Computed values

compound  symmetry  case  theory  remark  result  observed
perovskite KMgF3  Pm-3m, No. 221  -  WC  -  theoretical lowest direct band-gap energy E_dir 7.541 eV  -
monoclinic yttrium scandium indium nitride YSc4InN6  Cm, No. 8  -4.5% strain applied along the [010] axis  DFT (r2SCAN)  -  theoretical VBM–CBM gap 0.89 eV  -
SrAs2O6  P-31m  -  RPBE  -  theoretical lowest direct band-gap energy E_dir 3.081 eV  -
trigonal In2CO  P3m1, No. 156  -  SevenNet-l3i5 (machine-learned potential)  -  bulk modulus B0 94 GPa  -
monoclinic copper vanadium oxide Cu2V2O7  C2/m, No. 12  +1.12% shear deformation between [100] and [010]  PET-OMat-S (machine-learned potential)  -  energy relative to the unstrained structure 0.045 meV atom⁻¹; τ 0.093 GPa  -
Y2Re4SiGeC2  Amm2  -  WC  doubtful: it includes the strain energy of another functional's geometry  formation energy from the elements -0.40 eV atom⁻¹  -
orthorhombic AlB5N6  Amm2, No. 38  at a pressure of 3 GPa  GFN1-xTB (tight binding)  -  average volume per atom 9.3 Å^3/atom  -
Ta3V2N5  Amm2  -  DFT (PBEsol)  -  density of states within about 0.2 eV of the Fermi energy 0.108 states/eV per atom  -
tetragonal ordered Ta0.5Nb0.5Co3  P4/mmm, No. 123  -  DFT (PBE)  -  density of states within about 0.2 eV of the Fermi energy 0.996 states/eV per atom  -
MoSiC2  P-4m2  +3% biaxial strain in the (001) plane  PET-OMat-S (machine-learned potential)  -  energy relative to the unstrained structure 13.49 meV atom⁻¹; average in-plane normal stress (+ tensile, − compressive) 5.664 GPa  -
C54 TiSi2  Fddd  -  DFT (PBEsol)  -  lattice parameter a 4.762 Å; lattice constant b 8.182 Å; c lattice constant 8.498 Å; mass per unit volume 4.174 g/cm3; average nearest-neighbor distance 2.523 Å; shortest center-to-vertex distance in the Si coordination polyhedron 2.517 Å  a = 4.8, b = 8.27, c = 8.55 Å (quoted from Rosenkranz and Frommeyer, on the paper's own axes), density = 4.15 g/cm³ (orthorhombic, theoretical density)
trigonal molybdenum zirconium nitride Mo2ZrN3  P-3m1, No. 164  -  DFT (r2SCAN)  -  density of states within about 0.4 eV of the Fermi energy 0.537 states/eV per atom  -
hexagonal calcium telluride CaTe  P63/mmc, No. 194  -  DFT (PBEsol)  -  average volume per atom 38.6 Å^3/atom  CaTe (Fm-3m): volume = 31.93 Å³/atom (diffraction)
tetragonal ScCu2PS2  I4/mmm, No. 139  -3% strain applied along the [100] axis  DFT (PBEsol)  doubtful  uniaxial stress (tension positive) -2.828 GPa  -
KAuO2  Cmcm  -2% uniaxial strain along [001]  PBE+D3  doubtful  directionally averaged hole effective mass (harmonic mean) 2.823 m_0  -
orthorhombic calcium lead fluoride Ca3PbF8  Cmmm, No. 65  -  DFT (PBEsol)  -  formation energy from the elements -3.71 eV atom⁻¹  -
monoclinic lanthanum scandium oxide LaScO3  C2/m, No. 12  -  PW91  -  directionally averaged hole effective mass (harmonic mean) 1.681 m_0  -
rhombohedral thallium bismuth sulfide TlBiS2  R-3m, No. 166  at a pressure of 1 GPa  DFT (r2SCAN)  -  volumetric strain -2.067 %  -
L12 PtFe3  -  -  LAK  doubtful: it includes the strain energy of another functional's geometry  formation energy from the elements -0.18 eV atom⁻¹  -
monoclinic tungsten chromium oxide WCr3O12  Pm, No. 6  -  rev-vdW-DF2  -  formation energy from the elements -1.79 eV atom⁻¹  -
beta-Si3N4  -  at a pressure of 2 GPa  DFT (PBE)  -  lattice parameter a 7.639 Å; c lattice constant 2.918 Å; mass per unit volume 3.160 g/cm3; average nearest-neighbor distance 1.740 Å; shortest center-to-vertex distance in the N coordination polyhedron 1.737 Å; maximum first-shell bond length around nitrogen 1.743 Å  Si3N4 (β, P63/m) at ambient pressure: a = 7.606 Å, density = 3.1 g/cm³ (ceramic, hot-pressed)
hexagonal AgCo3InBi intermetallic  P-6m2, No. 187  -  DFT (PBE)  doubtful  density of states within about 0.2 eV of the Fermi energy 1.156 states/eV per atom  -
cinnabar HgTe  -  -  DFT (PBEsol)  -  C33 56.31 GPa; C44 18.32 GPa; Poisson's ratio (Hill) 0.296; polycrystalline longitudinal elastic wave velocity vl 2.379 km/s; polycrystalline transverse sound velocity 1.281 km/s; ΘD (elastic) 137.2 K  HgTe (F-43m): Poisson's ratio = 0.35 (290 K, Hill average from single-crystal stiffnesses), longitudinal speed of sound = 2.76 km/s (298 K), Debye temperature = 147.5 K
rock-salt HfN  Fm-3m  -  DFT (LDA)  -  density of states within about 0.2 eV of the Fermi energy 0.296 states/eV per atom; average Fermi velocity 11.12 10⁵ m/s; Hill-averaged shear modulus GH 181.0 GPa; VRH-averaged elastic modulus E 454.4 GPa; C11 694.2 GPa; C12 117.3 GPa  shear modulus = 141 GPa (isotropic average), Young's modulus = 498 GPa (rock salt, orientation average from single-crystal elastic constants), C11 = 679 GPa (rock salt), C12 = 119 GPa (rock salt)